Simulation summary

Within r2SCAN+rVV10, a neutral Zn vacancy in Zn2PN3 [Cmc21] is found to have a vacancy-induced Δμ_tot of 2 Bohr magnetons.

Within DFT-r2SCAN, MnMoN2 [Pbcm] is found to have a bulk elastic modulus of 252 GPa.

tetradecafluoropentacene [C2/m] was studied in r2SCAN+rVV10, where its V/N equals 11.8 Å^3/atom. In experiments on it, the volume is 12.50 Å³/atom (diffraction).

a potassium calcium trichloride(101) slab [Pnma] was studied in r2SCAN+rVV10, where its surface energy per unit area equals 0.36 J/m².

Within r2SCAN+rVV10 with independent particles and HSE06's gap, at 589 nm, trechmannite (AgAsS2) (gap: HSE06, wavelength: 589, thickness: 500) is found to have a refractive index at 589 nm (for photon energies below the direct gap) of 3.17 and an optical birefringence at λ = 589 nm (provided ħω is below the direct bandgap) of 0.447.

Within DFT-r2SCAN, CrAl4 [Cm] is found to have a density ρ of 3.58 g/cc, a ΔE vs. competing phases of 58 meV atom⁻¹, an E_coh per atom of 3.68 eV/atom and a density of states at the Fermi energy of 0.27 per eV per atom.

Al2IrO6 [P321] was studied in r2SCAN+rVV10, where its maximum magnetic moment on an individual atom equals 1.04 Bohr magnetons, its net magnetization equals 0.00 T and its energy advantage of parallel spin alignment over the best alternative arrangement equals -87.2 meV per magnetic atom.

Ag16Be7PdGe8S32 [C2] was studied in DFT-r2SCAN, where its shear modulus G equals 20 GPa and its E equals 55 GPa.

Within RPBE, an YRhCd2(010) slab [Cmcm] is found to have a RPBE molecular adsorption energy of N2 of -0.24 eV.

Within DFT-HSE06, beryllium monoxide [Pm-3n] is found to have a computed bandgap of 7.08 eV. Experimentally, BeO (P63mc) has a band gap of 10.6 eV.

Within DFT-r2SCAN, Ba4Y2O7 [P21/c] is found to have a V/N of 19.0 Å^3/atom.

Within DFT-r2SCAN, ZrTiSb [I4/mmm] is found to have a net magnetic moment μ of 0.00 μB/atom.

Within r2SCAN+U, Cs2MnF5 [P4/mmm] is found to have an enthalpy of formation of -3.01 eV/atom.

Within the study of a defect (r2SCAN, against HSE06's band edges), Pd on Ga's site in wurtzite GaN [P63mc] is found to have a ΔEf of the defect at midgap under optimal growth conditions for its formation of 5.98 eV.

Within DFT-HSE06, Er3CuGeS7 [P63] (remark: 4f levels left out) is found to have a computed Eg^dir of 2.76 eV and a computed band gap with SOC of 2.75 eV.

Within r2SCAN+rVV10, BaAg3Zn2 [Cmcm] is found to have a V/N of 21.4 Å^3/atom.